Simulation summary

Crystal, Space group, Case, Method, Remark, Result, measured
LaIrRhAs2, P4/nmm, -, MACE-MPA-0 (machine-learned potential), -, Hill shear modulus 41.98 GPa; E_Hill 113.7 GPa; single-crystal elastic constant C11 182.5 GPa; single-crystal elastic constant C12 92.87 GPa; single-crystal elastic constant C13 106.5 GPa; single-crystal elastic constant C33 196.8 GPa, -
Zn2RuTi3 (101) surface, "P4/mmm, no. 123", slab thickness = 8.8 Å, r2SCAN, -, average distance from each atom to its closest neighbor 2.605 Å; z_max − z_min of the slab's atomic positions 7.909 Å; minimum atomic pair distance r_min 2.417 Å, -
InAl2Ga3Sb3As3, "P1, no. 1", -, PBEsol, -, average distance d_avg from Al to the 4 nearest atoms 2.565 Å, -
RbFr4Br5 (100) surface, "Immm, no. 71", slab thickness = 5.1 Å, HSEsol, -, computed smallest valence-to-conduction band gap at the same k-point 4.860 eV, -
Al2Ga3Y (11-20) surface, "P-3m1, no. 164", slab thickness = 6.8 Å, r2SCAN, -, E_surf 1.0 J m-2, -
epsilon-InSe, P-6m2, "Ni substituting for In (site 2 of 2), 1 in 16", HSE06+D3(BJ), doubtful, computed widest gap in the density of states around EF 0.226 eV, "undoped InSe (P-6m2): band gap = 1.31 eV (4 K, near-band-edge photoluminescence peak)"
Cd4MgO5 (100) surface, "I-4, no. 82", slab thickness = 11.8 Å, mTASK, -, ionisation energy 5.3 eV, -
SnCrO2, "R-3m, no. 166", "sulfur substitutional on oxygen (SO), site fraction 1/14", r2SCAN, -, a-axis length 3.081 Å; cell parameter along the c axis 20.07 Å; average bond length at the dopant site (3 nearest neighbors) 2.289 Å; ΔV_atom/V_atom 3.786 %, -
V7ScTa4, "P2/m, no. 10", far configuration, SCAN+rVV10, doubtful: it includes the strain energy of another functional's geometry, binding energy Eb of the defect pair (negative for attraction) -0.066 eV, -
Al2CO (110) surface, "I-42d, no. 122", slab thickness = 9.4 Å, GAM, -, ionisation energy 5.1 eV, -
AlOsMoLi (110) surface, "F-43m, no. 216", slab thickness = 8.5 Å, r2SCAN, -, WF 4.0 eV, -
tetragonal GeP (110) surface, "I4mm, no. 107", slab thickness = 5.0 Å, PBEsol, doubtful, mean density of states in a window of roughly ±0.2 eV centred on EF 0.391 states/eV per atom, -
RuV8, "I4/mmm, no. 139", -, MACE-MPA-0 (machine-learned potential), -, lowest q = 0 optical phonon frequency ν_opt (minus sign if imaginary) 151.6 cm-1, -
Mg6Ba2Ge3, "P31m, no. 157", "silicon substitutional on germanium (SiGe), site fraction 1/9", r2SCAN, -, a-axis length 8.497 Å; cell parameter along the c axis 4.624 Å; average bond length at the dopant site (5 nearest neighbors) 2.782 Å; ΔV_atom/V_atom -0.144 %, -
Sn2GaIn9, "P4/mmm, no. 123", "neutral tin monovacancy (VSn), 24-atom simulation cell", SCAN+rVV10, -, mean density of states in a window of roughly ±0.4 eV centred on EF 0.460 states/eV per atom, -
Al3TiHf2 (10-10) surface, "P6_3/mmc, no. 194", slab thickness = 9.2 Å, MACE-MPA-0 (machine-learned potential), -, E_surf 1.6 J m-2, -
Sn2RhLa6 (10-10) surface, "P-62m, no. 189", slab thickness = 14.7 Å, HSE06, -, mean density of states in a window of roughly ±0.2 eV centred on EF 0.827 states/eV per atom, -
OsO2Cl2, -, "neutral antisite chlorine on the osmium sublattice (ClOs) in a sheet, 20-atom simulation cell", HSE12s+SOC, doubtful, mean density of states in a window of roughly ±0.4 eV centred on EF 0.300 states/eV per atom, -
Ga3AgBa (100) surface, "I4mm, no. 107", slab thickness = 9.0 Å, r2SCAN, -, average distance from each atom to its closest neighbor 2.791 Å; z_max − z_min of the slab's atomic positions 6.970 Å; minimum atomic pair distance r_min 2.561 Å, -
GaPdMg (10-10) surface, "P-62m, no. 189", slab thickness = 8.5 Å, SOGGA, doubtful: it includes the strain energy of another functional's geometry, E_surf 1.3 J m-2, -
KCsC2 (010) surface, "Pnma, no. 62", slab thickness = 11.7 Å, PBEsol, doubtful: the cell isn't fully relaxed, E_surf 0.3 J m-2, -
Al8Hf3Sc, "P3m1, no. 156", "lead substitutional on aluminum (PbAl) (site 3 of 4), site fraction 1/24", MGGAC, -, mean density of states in a window of roughly ±0.4 eV centred on EF 0.340 states/eV per atom, -
ZnBe3TeS3, "R3m, no. 160", -, optPBE-vdW, -, effective mass of electrons 0.35 m₀, -
In3Se2, "R-3m, no. 166", -, HSE12, -, computed energy band gap 0.0 eV, -
Zr4Hf4CN7, "Cm, no. 8", "neutral zirconium monovacancy (VZr) (site 2 of 4), 48-atom simulation cell", HSE06, -, mean density of states in a window of roughly ±0.4 eV centred on EF 0.215 states/eV per atom, -
In2AgNb, "P4/mmm, no. 123", -, r2SCAN+D3(BJ)-ATM, -, mean density of states in a window of roughly ±0.4 eV centred on EF 0.314 states/eV per atom, -
ilmenite-type ZnGeO3, R-3, "(10-11) surface, 8.2 Å film", HSE06, -, CBM depth below vacuum 4.7 eV, -
Hf3S2SeTe3, "R3, no. 146", "2D form, 1-layer slab", rVV10, -, formation energy per atom -1.0 eV/atom, -
Al3Ga2As3Sb2, "I-4m2, no. 119", -, PBEsol, -, single-crystal elastic constant C13 46.19 GPa; single-crystal elastic constant C33 94.79 GPa; single-crystal elastic constant C44 43.15 GPa; Voigt-Reuss-Hill Poisson ratio ν_VRH 0.265; estimated Vickers hardness (empirical correlation) 5.238 GPa; polycrystalline longitudinal sound velocity 4.897 km s⁻¹, -
HgCd2SeTe2 (010) surface, "Cmc2_1, no. 36", slab thickness = 7.8 Å, HSE12, -, computed energy band gap 2.2 eV, -
Y5Si3, "P6_3/mcm, no. 193", "potassium substitutional on yttrium (KY) (15-fold site), site fraction 1/20", r2SCAN, -, mean density of states in a window of roughly ±0.4 eV centred on EF 0.568 states/eV per atom, -
AlBNP, P3m1, "(11-20) surface, 9.5 Å film", LDA, -, ionisation energy 5.2 eV, -